| Compound | Space group | System | Theory | Remark | Result | expt. |
|---|---|---|---|---|---|---|
| θ-TaN | - | (11-20) surface plane, 4.4 Å film | DFT (r2SCAN) | doubtful: it includes the strain energy of another functional's geometry | surface formation energy 3.53 J m⁻² | - |
| monoclinic NaOH | - | (010) surface plane, 10.1 Å film | r2SCAN+D4 | doubtful: it includes the strain energy of another functional's geometry | surface formation energy 0.56 J m⁻² | - |
| Ta2O5 | - | thin (010)-oriented layer, about 13 Å thick | DFT-PBE | - | E_vac − E_VBM 5.60 eV | - |
| orthorhombic MnZnF2Cl2 | Cmmm, #65 | - | DFT-PBEsol | - | V/N 15.9 Å3/atom | - |
| orthorhombic La4CuPtO8 | Cmmm, #65 | - | DFT-PBEsol | doubtful | mean density of states in a window of roughly ±0.4 eV centred on EF 0.322 states/eV per atom; spin polarization ratio near the Fermi energy -10.75 %; largest atomic spin magnetic moment 0.150 μ_B | - |
| trigonal Hg6SSe2Te3 | P3m1, #156 | neutral mercury vacancy (V_Hg) (site 6 of 6), 36-atom cell, from the pure elements | DFT (r2SCAN) | - | formation energy E_f 1.66 eV | - |
| rock-salt AgCl | - | cadmium dopant on a silver site (Cd_Ag), 1 in 16 | DFT-PBEsol | doubtful | substitution energy E_sub -0.09 eV | - |
| monoclinic SnSi4C5 | Cm, #8 | neutral carbon vacancy (V_C) (site 4 of 5), 30-atom cell, from the pure elements | SevenNet-l3i5 (machine-learned potential) | - | formation energy E_f 3.04 eV | - |
| Mg2ZnO3 | Immm | - | PW91 | - | V/N 9.9 Å3/atom | - |
| monoclinic In4As3P | Cm, #8 | - | GFN1-xTB (tight binding) | - | mixing energy relative to InP and InAs in the P63mc structure -16.53 meV atom⁻¹ | - |
| orthorhombic Y3Ru | Pnma, #62 | (010) surface plane, 4.5 Å film | DFT (r2SCAN) | doubtful: it includes the strain energy of another functional's geometry | surface formation energy 0.91 J m⁻² | - |
| orthorhombic Ni2Si | Pnma, #62 | (100) surface plane, 10.0 Å film | DFT-PBE | - | mean density of states in a window of roughly ±0.2 eV centred on EF 0.503 states/eV per atom | - |
| rhombohedral AgCrS2 | R3m, #160 | (11-20) surface plane, 6.9 Å film | DFT (LDA) | - | total magnetic moment per atom 0.75 μ_B/atom | - |
| cubic CaF2 | Fm-3m, #225 | - | DFT (LDA) | - | V/N 12.6 Å3/atom | volume = 13.58 Å³/atom (diffraction) |
| rhombohedral NiCoO2 | R-3m, #166 | (11-20) surface plane, 7.0 Å film | PET-OMat-S (machine-learned potential) | - | surface formation energy 0.91 J m⁻² | - |
| MoWSe3Te | - | 2D slab | DFT-PBE | - | theoretical Eg 1.37 eV | - |
| RhSi | P21/c | - | PW91 | - | mean density of states in a window of roughly ±0.2 eV centred on EF 0.095 states/eV per atom | - |
| Cs2SnI6 double perovskite | - | - | PET-OMat-S (machine-learned potential) | - | V/N 48.7 Å3/atom | volume = 43.67 Å³/atom (293 K, diffraction) |
| Cs2TaCl6 | Fm-3m | - | DFT (LDA) | doubtful: the average over energy may be far from the value at the Fermi level itself, and can even change the other way | mean density of states in a window of roughly ±0.4 eV centred on EF 0.549 states/eV per atom | - |
| hexagonal Cs3CuO | P6_3/mmc, #194 | - | rSCAN | - | theoretical Eg 1.70 eV | - |
| orthorhombic Ni3PdPt2Si3 | Amm2, #38 | - | WC | doubtful: it includes the strain energy of another functional's geometry | mixing energy relative to Pd4Pt2Si3 and Ni4Pt2Si3 in the Amm2 structure 53.47 meV atom⁻¹ | - |
| monoclinic TaAs2 | C2/m, #12 | - | DFT-PBEsol | - | lattice constant a 9.345 Å; unit-cell parameter b 3.373 Å; length of lattice vector c 7.753 Å; density 10.35 g/cm³; ⟨dNN⟩ 2.595 Å; lattice angle β of the conventional cell 119.7 deg | a = 9.338, b = 3.385, c = 7.757 Å (monoclinic NbAs2-type, single crystal, 300 K, single-crystal X-ray diffraction, on the paper's own axes), density = 10.34 g/cm³ (NbAs2 type, X-ray density, X-ray diffraction) |
| tetragonal HfPdBi | I4mm, #107 | neutral bismuth-on-palladium antisite (Bi_Pd), 27-atom cell | DFT-PBEsol | - | mean density of states in a window of roughly ±0.4 eV centred on EF 0.558 states/eV per atom | - |
| A15 Mo3Al | Pm-3n, #223 | neutral aluminum vacancy (V_Al), 32-atom cell | DFT-PBE | - | mean outward relaxation of the nearest neighbours around the defect -0.047 Å; largest displacement magnitude among host-lattice atoms 0.048 Å | - |
| orthorhombic MoGeSi | Pmn2_1, #31 | (100) surface plane, 6.8 Å film | DFT (LDA) | - | theoretical Eg 0.00 eV | - |
| MgZnTe2 | P3m1 | (11-20) surface, 8.9 Å film | DFT-PBE | - | electron affinity 3.44 eV | - |
| YScInN3 | C2/m | (100) surface, 14.7 Å film | DFT (r2SCAN) | - | ⟨dNN⟩ 2.213 Å; film thickness measured between the outermost atomic centers 13.12 Å; minimum atomic pair distance r_min 2.065 Å | - |
| hexagonal FePd | P6_3/mmc, #194 | - | SevenNet-0 (machine-learned potential) | - | G_VRH 47.26 GPa; isotropic Young's modulus in the Voigt–Reuss–Hill (VRH) scheme 126.4 GPa; c11 152.9 GPa; c12 87.78 GPa; c13 95.14 GPa; c33 403.4 GPa | - |
| trigonal Ga4SeS3 | P3m1, #156 | chlorine dopant on a sulfur site (Cl_S) (site 2 of 3), 1 in 12 | PBE+D3 | doubtful: the moment doesn't fit the electron count, so bands are partly filled on this k-mesh | net spin magnetic moment per cell 0.668 μ_B; largest atomic spin magnetic moment 0.052 μ_B | - |
| orthorhombic SiO2 | Pna2_1, #33 | (010) surface plane, 14.3 Å film | HSE06@PBE | - | electron affinity 3.84 eV | SiO2 (amorphous): electron affinity = 0.9 eV (300 K, approximate) |
| vacancy-ordered double perovskite Rb2SnBr6 | Fm-3m, #225 | (111) surface plane, 19.1 Å film | DFT-PBEsol | - | E_vac − E_VBM 6.27 eV | - |
| GeSb2Te4 | R3m | sheet, 1 layer | hybrid DFT (HSE06) | doubtful | E_vac − E_VBM 5.45 eV | - |